Calculated properties

manganese sulfide (Fm-3m, #225) by LDA (VWN) (remark: not the ground state) => net spin moment 2.02 Bohr magnetons per atom
WV3S8 (Imm2, #44) by DFT (LDA) => net spin moment 0.08 Bohr magnetons per atom
Ni2In-type NiFeGe, +0.8% (11-20) biaxial strain by DFT (LDA) => net spin moment 0.51 Bohr magnetons per atom
MnPd2Li (Fm-3m), on the lattice of MnPd2Sb by PBE+D2 => net spin moment 1.16 Bohr magnetons per atom
AuEu2AsP (Cmc2_1, #36) by PBE+U => net spin moment 2.77 Bohr magnetons per atom
NiFeB2 (Amm2, #38), -1.5% (001) biaxial strain by PW91 => net spin moment 0.24 Bohr magnetons per atom
NiCoFe (I4mm, #107) by DFT-PBEsol => net spin moment 1.64 Bohr magnetons per atom [expt.: Fe0.3333Co0.3333Ni0.3333 (alloy, Fm-3m): saturation moment per atom 1.7 μB (5 K, SQUID magnetometry)]
chromium phosphide (P6_3/mmc, #194), cell parameters taken from CrAs by optB88-vdW => net spin moment 1.26 Bohr magnetons per atom